Computed values

formula, symmetry, case, method, remark, magnetic moment [μB per atom], expt.
KSmSe2, R-3m, at 0.5 GPa, SCAN+rVV10, -, 1.2, -
cubic Mn3Rh, "Pm-3m, No. 221", under biaxial strain of +0.75% in the (001) plane, PBEsol+SOC, -, 0.3, -
Mg5TiSn2, C222, -, DFT (r2SCAN), -, 0.2, -
trigonal LaGd2Pb9, "P-3m1, No. 164", -, hybrid DFT (HSE06), -, 1.2, -
VPd2Cu, I4/mmm, -, hybrid DFT (HSE06), -, 0.0, -
tetragonal EuCuCoP2, "I-4m2, No. 119", -, DFT (PBEsol), -, 1.3, -
monoclinic CoNi3Mn2, "P2/m, No. 10", -, vdW-DF, not the ground state, 1.3, -
cubic Co2FeAl, "Fm-3m, No. 225", -1.5% uniaxial deformation along [111], optB88-vdW, -, 1.2, "unstrained Co2FeAl (Fm-3m): saturation moment per atom 1.175 μB (polycrystal, 10 K, M-H loop)"
Fe4PdPt3, I4/mmm, -, HSEsol, -, 1.8, -
tetragonal Ni4Ag4Ge, "I4/mmm, No. 139", -, DFT (PBEsol), -, 0.0, -
B20 manganese monosilicide, -, under biaxial strain of +2.25% in the (001) plane, DFT (r2SCAN), -, 1.0, unstrained MnSi (P213): saturation moment per atom 0.2 μB (magnetization measurement)
hexagonal Hf2CrN, "P63/mmc, No. 194", -, r2SCAN+rVV10, not the ground state, 0.6, -